Computed values

CuTe2Cl (P2_1/c, monoclinic) was studied in PBE+D3(BJ), where its density ρ equals 5.659 g/cc, its mean nearest-neighbour distance equals 2.440 Å, its length of lattice vector a equals 8.202 Å, its b equals 4.794 Å, its c-axis lattice parameter equals 11.98 Å and its lattice parameter β (conventional cell) equals 118.1 deg. In experiments on it, a = 8.207, b = 4.935, c = 15.279 Å (X-ray diffraction, on the paper's own axes).

KNaH2Te2 (Pm) was studied in r²SCANh, where its calculated smallest direct gap equals 3.270 eV.

Within Stillinger-Weber (force field), Cd2ZnS2Se (I-4m2) (+1% biaxial strain in the (001) plane, other dimensions held) is found to have a strain energy of 2.278 meV per atom and a mean biaxial stress (tension positive) of 1.496 GPa.

Within r2SCAN meta-GGA, the lead scandium tantalum oxide Pb2ScTaO6 (P4/mmm, tetragonal) (at 8 GPa) (remark: doubtful) is found to have a hole effective mass (harmonic mean over directions) of 0.492 m_0.

Within DFT-LDA, CrZrCN (R3m, rhombohedral) (-1.5% biaxial strain in the (0001) plane, other dimensions held) (remark: not the ground state) is found to have a net magnetic moment μ of 0.46 μB/atom.

Sc2GeSnO7 (Cm) was studied in MACE-MPA-0 (machine-learned potential), where its lowest optical phonon frequency at Γ (imaginary shown as negative) equals 35.33 cm^-1.

Within Stillinger-Weber (force field), a sheet of Mo2SSe3 (+2.25% biaxial strain in its plane) (remark: without LO-TO splitting) is found to have an ω_max(Γ) of 467 cm^-1.

Within GGA-PBE, GeSc2Te4 (I-4m2, tetragonal) is found to have a V/N of 29.4 Å3/atom.

Co (Fm-3m, cubic) (spins ferromagnetic) was studied in GGA-PBE, where its net magnetic moment μ equals 1.68 μB/atom. In the lab, Co (fcc, Fm-3m) shows a saturation moment per atom of 1.7 μB (bulk phase value).

KYSi2O6 (I-42m, tetragonal) was studied in PBE+U (remark: doubtful), where its hole effective mass (harmonic mean over directions) equals 1.074 m_0.

Within GGA-PBEsol, the hafnium tantalum titanium silicide HfTaTi2Si4 (Pmmm, orthorhombic) is found to have a density of states within about 0.2 eV of the Fermi energy of 0.562 states/eV per atom.

Within revTPSS, the barium scandium tantalum oxide Ba2ScTaO6 (P4/mmm, tetragonal) (remark: doubtful: it includes the strain energy of another functional's geometry) is found to have an E_form of -3.18 eV per atom.

the iron thallium telluride Fe3TlTe3 (P6_3/m, hexagonal) (+1% uniaxial strain along [0001]) was studied in GGA-PBEsol, where its density of states within about 0.4 eV of the Fermi energy equals 0.658 states/eV per atom, its spin polarization around the Fermi energy equals 34.19 %, its largest atomic spin magnetic moment equals 2.073 μ_B, its strain energy equals 0.469 meV per atom and its uniaxial stress σ (positive in tension) equals 0.821 GPa.

ordered InP0.5Sb0.5 (P3m1, trigonal) was studied in PBE+D3(BJ) (remark: without LO-TO splitting), where its ω_max(Γ) equals 295 cm^-1.

A sheet of Bi2S3 (on the lattice of Bi2Se3) was studied in DFT-LDA, where its CBM depth below vacuum equals 5.93 eV.

TiSi2O6 (C222, orthorhombic) (-2.25% biaxial strain in the (100) plane) was studied in HSEsol, where its calculated smallest direct gap equals 6.143 eV.